When alpha-AgGaO2 (R-3m) is calculated with optB86b-vdW, the V/N is 12.2 A^3/atom. When AgGaO2 (Pna21) is measured, the volume is 13.59 Å³/atom (293 K, diffraction). We ran PBEsol on α-Rh2O3 and found that its V/N is 10.4 A^3/atom. When Ni2TiAl (Fm-3m) is calculated with r2SCAN, the V/N is 12.6 A^3/atom. When CsSbSe2 (P21/c) is calculated with vdW-DF-cx, the V/N is 34.6 A^3/atom. Measurements on it find a volume of 35.65 Å³/atom (diffraction).